Calculated properties

alpha-stannous sulfide, -1.5% biaxial strain parallel to (100); rev-vdW-DF2 (remark: doubtful); theoretical lowest direct band-gap energy E_dir 0.862 eV; vs experiment: unstrained SnS (alpha-SnS, orthorhombic Pnma): smallest direct gap = 1.3 eV (single crystal, 300 K, spectroscopic ellipsometry)
lanthanum scandium oxide [No. 167]; DFT-PBE; theoretical lowest direct band-gap energy E_dir 4.116 eV; vs experiment: LaScO3 (Pnma): band gap = 6.0 eV (onset of optical conductivity)
yttrium(III) fluoride [No. 225], in the unit cell of BiF₃; HSE06@PBE; theoretical lowest direct band-gap energy E_dir 8.114 eV
GeO₈Ti₃ [No. 3], in the unit cell of Sn₃GeO₈; PBEsol+U; theoretical lowest direct band-gap energy E_dir 2.375 eV